Computed values

tetragonal ZnAgAuPt [P4mm, No. 99] by r2SCAN → resistivity ρ at 300 K 4 μΩ-cm
tetragonal TiCuP₂ [P4/nmm, No. 129], on the lattice of CuZrP2 by PBEsol → resistivity ρ at 300 K 40 μΩ-cm
cubic AlPtAuMg [F4̄3m, No. 216] by r2SCAN → resistivity ρ at 300 K 10 μΩ-cm
fcc Pt, +1% biaxial strain in the (110) plane, other dimensions held by r2SCAN → resistivity ρ at 300 K 12 μΩ-cm; vs lab value: unstrained Pt (Fm-3m): resistivity 10 μΩ cm (bulk)
SrAgSi [P63/mmc] by PBEsol → resistivity ρ at 300 K 35 μΩ-cm
tetragonal LiZr₅ [P4/mmm, No. 123] by r2SCAN → resistivity ρ at 300 K 72 μΩ-cm
hexagonal RhV₂C [P6₃/mmc, No. 194] by r2SCAN → resistivity ρ at 300 K 24 μΩ-cm
monoclinic AlCu₂Pt [P2/m, No. 10] by r2SCAN → resistivity ρ at 300 K 9 μΩ-cm
tetragonal PdZrGe₂ [P4/nmm, No. 129] by r2SCAN → resistivity ρ at 300 K 42 μΩ-cm
tetragonal Ga₄Ti₂Zr [I4/mmm, No. 139] by r2SCAN → resistivity ρ at 300 K 35 μΩ-cm
trigonal NbTaHfC₃ [P3m1, No. 156], +2.4% biaxial strain in the (11-20) plane by r2SCAN → resistivity ρ at 300 K 32 μΩ-cm
orthorhombic RuW₅ [Cmmm, No. 65] by r2SCAN → resistivity ρ at 300 K 21 μΩ-cm
Mg3Pd3In [R-3m] by PBEsol → resistivity ρ at 300 K 13 μΩ-cm
hexagonal InV₂C [P6₃/mmc, No. 194] by r2SCAN → resistivity ρ at 300 K 26 μΩ-cm
cubic InZr₃B [Pm3̄m, No. 221] by r2SCAN (remark: doubtful: two programs disagree under PBEsol) → resistivity ρ at 300 K 63 μΩ-cm
cubic La₂MgSr [Fm3̄m, No. 225] by r2SCAN (remark: doubtful) → resistivity ρ at 300 K 150 μΩ-cm
tetragonal Au₃Nb₂Ta [P4/mmm, No. 123], on the lattice of TaNb2Rh3 by PBEsol → resistivity ρ at 300 K 9 μΩ-cm
tetragonal Ni₄Mo [I4/m, No. 87] by r2SCAN → resistivity ρ at 300 K 34 μΩ-cm; vs lab value: resistivity 48 μΩ cm (298 K)
cubic ZrN, +1.6% biaxial strain in the (110) plane by PBEsol → resistivity ρ at 300 K 12 μΩ-cm; vs lab value: unstrained ZrN (fcc, Fm-3m): resistivity 21 μΩ cm
tetragonal Mo₃Nb₂Hf [P4/mmm, No. 123] by PBEsol → resistivity ρ at 300 K 11 μΩ-cm
yuanjiangite (SnAu) by r2SCAN → resistivity ρ at 300 K 12 μΩ-cm; vs lab value: resistivity 8 μΩ cm (298 K)
rhombohedral AlZn₂CuY₄ [R3̄m, No. 166] by PBEsol → resistivity ρ at 300 K 85 μΩ-cm
trigonal MoTaNb₄ [P3̄m1, No. 164] by r2SCAN → resistivity ρ at 300 K 21 μΩ-cm
cubic Rh₂ZrSc [Fm3̄m, No. 225] by PBEsol (remark: doubtful) → resistivity ρ at 300 K 21 μΩ-cm
ScGaAl [P4/nmm] by PBEsol → resistivity ρ at 300 K 24 μΩ-cm
trigonal In₃NAsSb [P3m1, No. 156], -1% uniaxial strain along [1-100] by PBEsol (remark: doubtful) → resistivity ρ at 300 K 113 μΩ-cm
trigonal Pd₂LaMgGe₂ [P3̄m1, No. 164] by PBEsol (remark: doubtful) → resistivity ρ at 300 K 72 μΩ-cm
tetragonal CuO [P4₂/mmc, No. 131], -1.2% uniaxial strain along [001] by r2SCAN → resistivity ρ at 300 K 37 μΩ-cm
monoclinic Ti₃TaSi₄ [Pm, No. 6] by r2SCAN → resistivity ρ at 300 K 31 μΩ-cm
tetragonal Ti₂ZrScP₂ [I4mm, No. 107] by PBEsol → resistivity ρ at 300 K 30 μΩ-cm
Mg2AuAg [Fm-3m], started as Fm-3m by r2SCAN → resistivity ρ at 300 K 5 μΩ-cm
Nb3Mo3SnGe [R3] by PBEsol → resistivity ρ at 300 K 52 μΩ-cm